Q: What does DFT-PBEsol give for alpha-NaS (space group P-62m) (+2% uniaxial strain along [11-20])?
A: The mean transverse normal strain is -0.479 %.

Q: What does DFT-PBE give for Sn3Si5Ge8 (space group Pmm2, No. 25)?
A: The volume per atom is 25 Å3/atom.

Task: estimate the PBE+U result for Mn5SbFe2O12 (space group Cm, No. 8).
Answer: magnetic moment per atom 0.3 μB per atom

Q: What does CHGNet 0.3.0 (machine-learned potential) give for zinc nickel oxide (ZnNi2O4) (space group Fd-3m, No. 227) (biaxially strained by +2% in the (111) plane)?
A: The energy difference ΔE with respect to the unstrained lattice is 2.120 meV atom⁻¹ and the average of the two in-plane principal stresses (tension taken as positive) is 3.199 GPa.

Q: What does DFT (LDA) give for lithium zinc chloride (Li6ZnCl8) (space group Fm-3m, No. 225)?
A: The CBM effective mass is 0.45 m_0.

Task: estimate the MACE-MPA-0 (machine-learned potential) result for the Ti-Ta-Ru compound TiTaRu2 (space group P4/mmm, No. 123).
Answer: formation energy from the elements -0.6 eV atom⁻¹

Q: What does PET-OMat-S (machine-learned potential) give for manganese cobalt sulfide (MnCoS2) (space group R-3m, No. 166) (remark: without LO-TO splitting)?
A: The highest phonon wavenumber at q = 0 (without LO–TO splitting) is 287 cm⁻¹.

Task: estimate the DFT-PBEsol result for ZrMoPt4Si6 (space group Pm).
Answer: formation energy from the elements -0.7 eV atom⁻¹

Task: estimate the DFT-PBE result for an ultrathin sheet of molybdenum(IV) telluride (biaxially strained in plane by -0.8%).
Answer: mean density of states in a window of roughly ±0.2 eV centred on EF 0.255 states/eV per atom

Q: What does DFT-PBE give for HgS (space group P3221) (on the lattice of HgSe)?
A: The lowest zone-center optical phonon frequency (negative if imaginary) is 31.27 cm⁻¹.

Task: estimate the MACE-MPA-0 (machine-learned potential) result for CuBiNCl (space group R3m, No. 160) (remark: doubtful: it includes the strain energy of another functional's geometry).
Answer: formation energy from the elements 0.2 eV atom⁻¹

Task: estimate the DFT-PBEsol result for zirconium silicon telluride (space group P4/nmm, No. 129) (lattice parameters set to ZrSiSe values).
Answer: calculated E_gap 0.0 eV

Task: estimate the DFT-PBEsol result for magnesium cobalt platinum carbide (Mg2Co3Pt3C2) (space group P-4m2, No. 115).
Answer: formation energy from the elements -0.1 eV atom⁻¹

Task: estimate the PET-OMat-S (machine-learned potential) result for the Ti-Nb-Al compound TiNbAl2 (space group P4/mmm, No. 123).
Answer: lowest zone-center optical phonon frequency (negative if imaginary) 141.2 cm⁻¹

Q: What does RPBE give for an ultrathin sheet of Sb4SeTe5 (biaxially strained in plane by +1%)?
A: The calculated minimum direct band gap is 0.939 eV.

Experimentally, unstrained GaN (P63mc) has an electron mass of 0.22 m_e (300 K, experimental literature value).
Task: estimate the AM05 result for wurtzite gallium mononitride (biaxially strained by +2% in the (0001) plane).
Answer: CBM effective mass 0.15 m_0